Calculated properties

PBE run on Nb4PBr in #99, (110) slab, 4.8-Å-thick slab finished: E_vac − EF = 4.11 eV
HSE06@PBE run on ordered W0.5Mo0.5SSe in #8 finished: computed band-gap energy = 1.33 eV [experiment: W0.5Mo0.5SSe (alloy, P63/mmc): optical gap 1.74 eV (nanostructure, UV-Vis absorbance)]
LDA run on Ta2ZrC3 in #71 finished: computed band-gap energy = 0.00 eV
PBEsol run on galena (PbS), (001) slab, 11.7-Å-thick slab finished: E_vac − E_VBM = 4.42 eV [experiment: PbS (Fm-3m): ionisation energy 5 eV (photoemission threshold)]
PBEsol run on Pd3P in Pnma, (010) surface, 7.4 Å film finished: mean nearest-neighbour distance = 2.282 angstrom, height difference between the highest and lowest nuclei in the film = 5.984 angstrom, minimum interatomic distance = 2.268 angstrom
PBE run on TiZrCaPbO6 in #82 finished: atomic volume = 12.9 A^3/atom
r2SCAN run on NbTa2Ge6 in #21, Al-on-Ge substitution (next to 5 Ge, 3 Nb and 2 Ta), 1 out of 24 finished: DOS within ~0.4 eV of EF = 0.316 states/eV per atom
PBE run on PbGe3STe2Se in #6 (remark: doubtful: it includes the strain energy of another functional's geometry) finished: heat of formation = -0.20 eV/atom
PBE+D3(BJ) run on YGaSe3 in P3m1, sheet, 2 layers (remark: doubtful) finished: E_vac − EF = 6.52 eV
optB88-vdW run on HfSSe in #156, Cl-on-Se substitution (site 1 of 4), 8.33% Cl-doped (remark: doubtful: the moment doesn't fit the electron count, so bands are partly filled on this k-mesh) finished: total spin moment per cell = 0.521 μB, largest single-site spin moment (m_max) = 0.112 μB
PBE run on Te in #152, Br substitutional, 1 out of 27 (remark: doubtful: the k-mesh, or the interpolation on it, may be too coarse) finished: a = 4.598 angstrom, c-axis length = 5.806 angstrom, mean distance between the dopant and its 2 nearest neighbours = 3.059 angstrom, change in cell volume per atom = -0.249 %
PBE run on ordered ZnTe0.25Se0.75 in #215 finished: CBM effective mass = 0.08 m₀